First-principles data

crystal  symmetry  system  functional  result  measured
triclinic C16H22N2O4S  P1, #1  at p = 2 GPa  r²SCAN+D3(BJ)  hole effective mass (harmonic mean over directions) 1.042 m_0  -
CSi5  R32  -  r²SCAN  modulus of rigidity (Hill average) 83.87 GPa; VRH-averaged elastic modulus E 199.8 GPa; C11 250.1 GPa; C12 68.62 GPa; C13 20.90 GPa  -
triclinic C12H4I4Se2S4  P-1, #2  -  r²SCAN+rVV10  heat of formation 0.22 eV atom⁻¹  -
tetragonal MgPt5P (magnesium platinum phosphide)  P4/mmm, #123  -  r²SCAN  heat of formation -0.64 eV atom⁻¹  -
Y3NiLiCuAl3  P-62c  +1.6% biaxial strain in the (0001) plane  DFT-LDA  computed band gap 0.00 eV  -
tetragonal Cl4 F1 Na2 Ti1  P4/mmm, #123  -  GGA-PBEsol  net magnetic moment μ 0.12 Bohr magnetons per atom  -
Rb4HfSe4  I-42m  -  GGA-PBEsol  hole effective mass (harmonic mean over directions) 2.460 m_0  -
trigonal Sr2LaFe3O9 (strontium lanthanum iron oxide)  P-3m1, #164  +1% (0001) biaxial strain  r²SCAN  density of states within about 0.4 eV of the Fermi energy 0.213 states/eV per atom; near-E_F spin polarization -5.31 %; maximum site-projected spin moment 3.539 μ_B; strain-induced change in total energy 2.116 meV atom⁻¹; average in-plane normal stress (+ tensile, − compressive) 3.256 GPa  unstrained Sr2LaFe3O9 (P-3c1): ordered moment = 2.53 μB (for Fe, 5 K, neutron powder diffraction)
monoclinic Co2Fe2Ni3 intermetallic  Cm, #8  lattice fixed to that of Co2Pd2Ni3  BEEF-vdW  computed band gap 0.00 eV  -
tetragonal MnPd5Si (manganese palladium silicide)  P4/mmm, #123  +1.2% (001) biaxial strain  GGA-PBEsol  strain-induced change in total energy 3.196 meV atom⁻¹; average in-plane normal stress (+ tensile, − compressive) 2.883 GPa  -
tetragonal SrPbW2O8 (strontium lead tungsten oxide)  I-4, #82  -  r²SCAN+rVV10  hole effective mass (harmonic mean over directions) 2.510 m_0  -
hexagonal C1 Cu1 N1 Se1  P6_3mc, #186  lattice fixed to that of CuCNS  HSE  computed minimum direct energy gap 3.151 eV; median optical excitation energy 6.600 eV  -